Simulation summary

formula & symmetry & theory & mean atomic volume [Å^3/atom] & experimental value \\
\hline
Sn$_3$Au$_4$AgSr$_2$ & P-4m2, tetragonal & r²SCAN & 25 & - \\
In$_6$Pd$_4$Sr & P-6m2, hexagonal & r²SCAN & 21 & - \\
BaAg2Ta2O7 & I4/mmm & r²SCAN & 14 & - \\
TlK$_3$Cs$_2$Cl$_6$ & C2/m, monoclinic & r²SCAN+rVV10 & 34 & - \\
NpDy$_2$N$_4$ & Pbam, orthorhombic & r²SCAN & 14 & - \\
Ag$_3$F$_4$ & I4/mmm, tetragonal & r²SCAN & 15 & - \\
Cs3KOs2O8 & P-3m1 & r²SCAN & 22 & - \\
Sn$_2$K$_2$S$_3$ & I2$_1$3, cubic & r²SCAN+rVV10 & 31 & - \\
In$_4$NaI$_5$ & I4/m, tetragonal & r²SCAN+rVV10 & 39 & - \\
Cu$_3$Ti$_3$C & Fd-3m, cubic & r²SCAN & 13 & - \\
PtV2Te6 & C2/m & r²SCAN+rVV10 & 26 & - \\
SbO(PO4) & C2/c & r²SCAN & 12 & volume 12.35 Å³/atom (diffraction) \\
AlNi$_2$Ti$_2$Sb & I-42d, tetragonal & r²SCAN & 16 & - \\
In$_3$TlCs$_2$I$_6$ & C2/m, monoclinic & r²SCAN+rVV10 & 44 & - \\
PaUSbN2 & I4mm & r²SCAN & 19 & - \\
Ni$_8$FeSi$_2$ & Immm, orthorhombic & r²SCAN & 11 & - \\
Cu$_4$Sr$_3$RbCl$_{12}$ & R32, rhombohedral & r²SCAN+U+rVV10 & 31 & - \\
CoYGeH & P4/nmm, tetragonal & r²SCAN & 14 & - \\
InRuLa & C2/m, monoclinic & r²SCAN & 24 & - \\
Ga$_3$MgSr$_2$ & Fmmm, orthorhombic & r²SCAN & 26 & - \\
HgNaFrF$_6$ & P312, trigonal & r²SCAN & 22 & - \\
AgPd$_6$Hf & P4/mmm, tetragonal & r²SCAN & 16 & - \\
Ca3Zn2As4 & C2/m & r²SCAN & 22 & - \\
NbAm$_2$KO$_6$ & C2/m, monoclinic & r²SCAN & 15 & - \\